Calculated properties

W₅Co₂Ni₅ (No. 12) by vdW-DF-C09 -> calculated bandgap 0.00 eV
Li₂HgGeS₃Se (No. 9) by revM06 -> calculated bandgap 4.05 eV
HFeOSe (No. 6), -2% biaxial strain in the (010) plane by PET-OMat-S (machine-learned potential) (remark: doubtful: it relaxed to a cell whose proportions differ from the given one's by over 8%) -> strain energy 1.840 meV atom⁻¹, mean in-plane normal stress in the tension-positive convention -0.994 GPa
Cs₄NaLiB₂P₄ (No. 8) by r2SCAN -> atomic volume 30.8 A^3/atom
Ag₂GeSTe₂ (No. 36), -0.8% uniaxial strain along [100] by LDA -> calculated bandgap 0.00 eV
ZrNbAl6 (Amm2) by PBEsol -> atomic volume 16.2 A^3/atom
CO2 (Pbcn), -2.25% biaxial strain in the (100) plane by r2SCAN+D3(BJ) -> atomic volume 13.8 A^3/atom; vs experimental value: unstrained CO2 (Pa-3): volume = 14.82 Å³/atom (150 K, diffraction)
ZnSnP14 (Pnma), -3% uniaxial strain along [010] by PBEsol -> wavenumber of the lowest-lying optical phonon at the Brillouin zone centre (negative if imaginary) 34.22 cm^-1
Ga2BP2As (I-4m2), on the lattice of Al2BP2As by r2SCAN -> average distance from each atom to its closest neighbor 2.236 Å, average Ga-site bond length (4 nearest neighbors) 2.359 Å
Ni₆CuGe (No. 187), +1% uniaxial strain along [1-100] by N12 -> magnetization M 0.14 Bohr magnetons per atom
In₄AlPAs₄ (No. 8), +1% biaxial strain in the (001) plane by HSE06 -> calculated minimum direct energy gap 0.919 eV
Mg₅ZnSTe₅ (No. 156) by r2SCAN-L -> hole effective mass (harmonic mean over directions) 0.471 m₀
InB₃P₃As (No. 8), at 4 GPa by HSE06 (remark: doubtful) -> calculated minimum direct energy gap 0.852 eV
NaLu2NbO6 (P21/c) by HSE06 -> calculated minimum direct energy gap 5.307 eV
NaSc2BiO6 (R3) by LDA -> me* 0.67 m₀
CoGaGe (Pnma) by MACE-MPA-0 (machine-learned potential) -> VRH shear modulus G 55.73 GPa, polycrystalline Young's modulus (Hill) 144.0 GPa, ν_VRH 0.292, longitudinal wave speed cL in a polycrystal 5.019 km s⁻¹, polycrystalline transverse sound velocity 2.719 km s⁻¹, elastic Debye temperature θD 368.1 K
zirconium germanate (ZrGeO₄) (No. 65) by SCAN -> hole effective mass (harmonic mean over directions) 1.711 m₀
YLuSi2 (Amm2) by PBEsol -> bulk modulus B 99 GPa
Pb₅HgSe₆ (No. 12), +0.75% biaxial strain in the (001) plane by HSE06 -> calculated minimum direct energy gap 1.259 eV, strain energy 0.615 meV atom⁻¹, mean in-plane normal stress in the tension-positive convention 0.486 GPa
Ti₂Mn₂Co₂GaAl (No. 115) by BLYP -> density of electronic states g(E) within roughly 0.2 eV on either side of the Fermi level 1.069 states/eV per atom, spin polarization ratio near the Fermi energy -88.37 %, largest single-site spin moment (m_max) 0.919 μ_B
CsLiOsO₄ (No. 82) by BLYP -> VRH shear modulus G 6.89 GPa, polycrystalline Young's modulus (Hill) 17.89 GPa, elastic constant C11 29.76 GPa, elastic constant C12 1.46 GPa, elastic constant C13 10.73 GPa
BeCu₂GeTe₄ (No. 82) by TASK -> calculated minimum direct energy gap 0.810 eV
Ge₂H₄O₂SSe (No. 7) by HSE06+D3 -> calculated minimum direct energy gap 3.773 eV, hole effective mass (harmonic mean over directions) 1.040 m₀
Pd3TeSSe4 (P3m1) by r2SCAN+D3(BJ) -> atomic volume 20.0 A^3/atom